Calculated properties

1. tetragonal CsScO2 (P4/nmm), on the lattice of RbScO2: B1WC theoretical lowest direct bandgap 4.896 eV
2. NiMoO3 (R-3), +2% biaxial strain in the (0001) plane: r²SCAN (remark: without LO-TO splitting) highest Γ-point phonon frequency 636 1/cm
3. Al4SiC4 (P63mc), +0.75% uniaxial strain along [11-20]: r2SCAN+D3(BJ)-ATM (remark: without LO-TO splitting) highest Γ-point phonon frequency 922 1/cm
4. BeZn2CdSe4 (P-42m): PBEsol (remark: without LO-TO splitting) highest Γ-point phonon frequency 449 1/cm
5. trigonal Be3Zn5S5Se3 (P3m1): PBEsol harmonic mean of the directional hole effective masses 0.382 m₀, Hill-averaged shear modulus G_H 36.50 GPa, Hill Young's modulus E_H 94.58 GPa, elastic constant C11 123.4 GPa, elastic constant C12 53.43 GPa
6. InAlB2N4 (I-42m): r²SCAN lowest optical-branch frequency at the BZ center (negative for an imaginary mode) 251.4 1/cm, average electronic part of the relative permittivity 5.428, mean long-wavelength refractive index 2.330, extraordinary minus ordinary refractive index 0.064
7. rhombohedral La2PtSe (R-3m): r²SCAN volume 28.7 Å^3/atom
8. cubic MgTe (F-43m), +1.6% biaxial strain in the (001) plane: PET-OMat-S (machine-learned potential) volume 34.9 Å^3/atom [experiment: unstrained MgTe (P63mc): volume = 33.00 Å³/atom (diffraction)]
9. tetragonal ordered Hf0.5Ti0.5NbGe (I4mm): PBEsol lowest optical-branch frequency at the BZ center (negative for an imaginary mode) 98.46 1/cm
10. MgSnPBi (I212121): M06-HF theoretical bandgap energy 4.24 eV
11. trigonal Y3AuAg2 (P-3m1): LDA enthalpy of formation -0.54 eV atom⁻¹
12. monoclinic ordered Cu2Sn0.5Ge0.5S3 (Cm): PET-OMAD-S (machine-learned potential) enthalpy of formation -0.37 eV atom⁻¹
13. tetragonal SrMgPd2Zn (I-4m2): PET-MAD-S 1.6 (machine-learned potential) volume 20.7 Å^3/atom
14. tetragonal Pb3SnS4 (P4/mmm): HSE06 theoretical bandgap energy 0.26 eV
15. monoclinic ordered Cd0.25Hg0.75S0.25Se0.5Te0.25 (Cm): HSE06 volume 29.8 Å^3/atom
16. Sr2MgBN3 (P4/mmm): WC theoretical bandgap energy 0.63 eV
17. rhombohedral TeSe2 (R-3m): rev-vdW-DF2 volume 27.9 Å^3/atom
18. Ge4TeSSe6 (P3m1): rVV10 B_0 32 GPa
19. triclinic ordered CuIn0.5Al0.5TeSe (P1): r2SCAN+D4 theoretical lowest direct bandgap 0.827 eV
20. Nb2W3Ta4 (P-3m1): r2SCAN+SOC N(E) within ~0.2 eV of E_F 0.917 states/eV per atom
21. monoclinic ordered Sc0.5Ga0.25Al0.25N (C2/m), at 4 GPa: r²SCAN volume 10.0 Å^3/atom
22. monoclinic SnPt2S2Se4 (C2): rVV10 lowest optical-branch frequency at the BZ center (negative for an imaginary mode) 65.72 1/cm
23. trigonal ordered AlP0.5Sb0.5 (P3m1), -3% uniaxial strain along [11-20]: r²SCAN unit-cell parameter a 4.099 Å, c-axis length 6.818 Å, volumetric mass density 3.530 g/cc, mean NN distance 2.441 Å, minimum distance from P to its nearest neighbors 2.377 Å, d_max from P to its first coordination shell 2.469 Å
24. tetragonal Li5PS (P4/mmm): rMGGAC m_e* 0.42 m₀
25. PdO2 (P-3m1): PBEsol+DMFT maximum dynamically screened moment of a d shell in the paramagnetic state 0.023 μB, largest instantaneous d-shell magnetic moment 1.110 μB
26. KCaBi (P4/nmm): PBEsol (remark: doubtful) static dielectric constant ε_0 14.0
27. monoclinic In4N2PAs (Pm): HSE06 (remark: without LO-TO splitting) highest Γ-point phonon frequency 509 1/cm
28. tetragonal La3AuGa2 (P4/mmm): PET-OMat-S (machine-learned potential) Hill-averaged shear modulus G_H 21.91 GPa, Hill Young's modulus E_H 57.90 GPa, elastic constant C11 75.16 GPa, elastic constant C12 39.13 GPa, elastic constant C13 46.30 GPa, elastic constant C33 71.40 GPa
29. tetragonal CoRuAu2 (I-4m2), on the lattice of RuRhAu2: r²SCAN N(E) within ~0.2 eV of E_F 0.665 states/eV per atom, mean Fermi speed 3.633 10⁵ m/s, spin polarization near the Fermi level -59.74 %, maximum local spin moment 2.199 μB
30. CsH2I (Pmmn), +2.4% biaxial strain in the (001) plane: r²SCAN theoretical bandgap energy 4.91 eV
31. VNi (P21/m), +1.6% uniaxial strain along [010]: PBEsol lowest optical-branch frequency at the BZ center (negative for an imaginary mode) 125.9 1/cm
32. orthorhombic TeO2 (Fdd2), +3% shear strain between [100] and [010]: HSE06 theoretical bandgap energy 4.43 eV [experiment: unstrained TeO2 (P41212): optical gap = 3.5 eV]